DFT results

Cd2AsBr in P3m1, (11-20) surface, d_slab = 9.0 Å | PBE | average nearest-neighbor distance: 2.631 Å | height difference between the highest and lowest nuclei in the film: 7.791 Å | closest atom–atom distance: 2.549 Å
bismuth antimonide in R3m, (11-20) surface, d_slab = 8.9 Å | PBEsol | CBM depth below vacuum: 4.2 eV
Al7InP4As2Sb2 in Cm | PET-OMAD-S (machine-learned potential) | shear modulus (VRH average): 33.12 GPa | Hill-averaged Young's modulus: 85.13 GPa | maximum phonon frequency at Γ (simulation cell): 411.6 1/cm | enthalpy of mixing ΔH_mix from the Pm end members In4P2AsSb and Al4P2AsSb: 5.629 meV per atom | Poisson's ratio νH in the Hill approximation: 0.285 | estimated Vickers hardness (empirical correlation): 5.002 GPa
Td-tungsten ditelluride, 2D form, 2 layers thick | LDA | electron work function: 4.7 eV [observed: WTe2 (Pmn21): work function = 4.9 eV ((001) face, laser ARPES)]
W2MoGeSi5 in Cm, (010) surface, 9.1 Å film | PBEsol | density of states within about 0.2 eV of the Fermi energy: 0.531 states/eV per atom
TaWC in P3m1, (11-20) surface, d_slab = 7.7 Å | PBEsol | electron work function: 4.0 eV
ordered W0.5Mo0.5O3 in P4mm, vanadium replacing W, substitution level 1/4 | PBE | unit cell dimension a: 5.296 Å | c-axis length: 4.128 Å | average nearest-neighbor distance at the 5-coordinate dopant site: 1.834 Å | relative change in volume per atom: 0.175 %
Bi2SSeTe in R3m, sheet, 3 layers | PBE+D3(BJ) (remark: doubtful) | CBM depth below vacuum: 4.7 eV
K4Ag2NbVS8 in F222 | r2SCAN | atomic volume: 27 Å³/atom
ordered Ge0.5Si0.5O2 in I-4, neutral Ge-on-Si antisite (GeSi), 30 atoms per supercell | HSE06@PBE | computed largest eigenvalue gap in the neighborhood of the Fermi level: 6.205 eV | computed gap between the highest occupied and lowest unoccupied levels: 6.205 eV
fluorite-type platinum dialuminide | MS2 | density of states within about 0.2 eV of the Fermi energy: 0.388 states/eV per atom | Fermi velocity averaged over the Fermi surface: 10.06 10⁵ m/s
SrSO3 in P21/m | SevenNet-l3i5 (machine-learned potential) | heat of formation: -2.2 eV/atom [observed: SrSO3 (phase not stated): formation enthalpy = -1177 kJ/mol (298 K)]
InGa3Se3S in P3m1 | HSE06@PBE | computed largest eigenvalue gap in the neighborhood of the Fermi level: 1.401 eV | computed gap between the highest occupied and lowest unoccupied levels: 1.401 eV
ScGaAl2N4 in Pm, neutral N vacancy defect (VN) (next to 1 Al, 1 Ga and 2 Sc), +3% biaxial strain in the (010) plane ({11-20} of the parent hexagonal lattice), 32-atom supercell | PBEsol | total spin magnetic moment of the cell: 1 Bohr magnetons | maximum local spin moment: 0.086 Bohr magnetons
ordered GaSe0.5S0.5, 2D form | PBE (remark: doubtful) | ionization potential: 5.9 eV
γ-yttrium disilicate, (010) surface, d_slab = 16.2 Å | rev-vdW-DF2 | CBM depth below vacuum: 2.6 eV
W3SiGe5 in Fmm2 | PBE | mean separation ⟨d⟩ between germanium and its 10 closest neighbors: 2.730 Å
trigonal tellurium, I on a lattice site (ITe), substitution level 1/27 | PBE+D3 | computed gap between the highest occupied and lowest unoccupied levels: 0.000 eV
silicon carbide in P3m1, neutral Si self-interstitial (Si_i), silicon-rich, 40 atoms/cell | PBEsol | E_form: 9.0 eV
Ga3PAs2 in P3m1, Ge replacing P (GeP), +0.5% biaxial strain in the (0001) plane (cubic {111}), 1 in 4 substituted | r2SCAN (remark: doubtful: it includes the strain energy of another functional's geometry) | substitution energy: 1.6 eV
SnGe2Si9 in Cm | PBEsol | estimated Vickers hardness (empirical correlation): 8.306 GPa | aggregate compressional wave velocity VP: 6.854 km/s | vt (polycrystal): 4.064 km/s | Debye characteristic temperature from elastic data: 482.1 K
Li4RhH4 in I4/m, (001) surface, d_slab = 6.1 Å | r2SCAN (remark: doubtful: it includes the strain energy of another functional's geometry) | surface energy: 0.7 J/m²
Nb3V in Pmma, (100) surface, 8.0 Å film | PBEsol | average nearest-neighbor distance: 2.606 Å | height difference between the highest and lowest nuclei in the film: 6.186 Å | closest atom–atom distance: 2.399 Å
AlB3P2Sb2 in Cmm2, neutral P vacancy, 32-atom cell, from the pure elements | PET-OMat-S (machine-learned potential) | E_form: 0.5 eV
β-MnO2 in P42/mnm | LDA | density of states within about 0.4 eV of the Fermi energy: 0.277 states/eV per atom | maximum local spin moment: 2.574 Bohr magnetons [observed: ordered moment = 2.34 μB (rutile, for Mn, neutron scattering)]
LiSr4Mg in I422, neutral Mg vacancy defect (VMg), 24-atom supercell, elemental reference states | PBE (remark: doubtful: it includes the strain energy of another functional's geometry) | E_form: 0.8 eV
In2AlN3 in Cmc2_1, neutral In vacancy defect (VIn) (site 2 of 2), 24-atom supercell, elemental reference states | PBEsol | E_form: 6.4 eV
TiTaC2 in P4/mmm, Nb replacing Ti (NbTi), substitution level 1/8 | r2SCAN | unit cell dimension a: 3.126 Å | c-axis length: 4.405 Å | average nearest-neighbor distance at the 6-coordinate dopant site: 2.238 Å | relative change in volume per atom: 0.586 %
Ta3CN2 in Cm | PBEsol | heat of formation: -1.0 eV/atom
CoCu in P4/mmm | TPSS | density of states within about 0.4 eV of the Fermi energy: 0.871 states/eV per atom | spin polarisation of the electronic states near the Fermi level: -63.73 % | maximum local spin moment: 1.737 Bohr magnetons
half-Heusler MgCuBi in F-43m, Sn substituting for Bi, 1 in 8 | PBE | density of states within about 0.4 eV of the Fermi energy: 0.217 states/eV per atom
TiNbAlC in P-3m1, Sc substituting for Nb, 1 in 8 | r2SCAN | density of states within about 0.4 eV of the Fermi energy: 0.332 states/eV per atom